DFT results

At the GGA-PBE level, tungsten dinitride (space group P63/mmc) shows an a of 2.935 angstrom, a unit cell dimension c of 7.795 angstrom, a density of 12.10 g/cm³, an average nearest-neighbor distance of 1.639 angstrom, a smallest first-neighbour distance of tungsten of 2.103 angstrom and a d_max from W to its first coordination shell of 2.103 angstrom. Experimentally, WN2 (hexagonal) has a density of 7700 kg/m³.

According to GGA-PBE, mercury thiogallate (space group Ama2) has a computed bandgap energy of 0.66 eV. Experiment gives HgGa2S4 (I-4) a band gap of 2.84 eV.

According to GGA-PBE, SnSi2 (space group Fm-3m) (remark: doubtful: it includes the strain energy of another functional's geometry) has an energy relative to the P-3m1 phase of 539.2 meV per atom.

At the GGA-PBEsol level, Ga2AlSb3 (space group Pm) (ε_[001] = +1%, uniaxial) shows an average volume per atom of 29.0 Å^3/atom.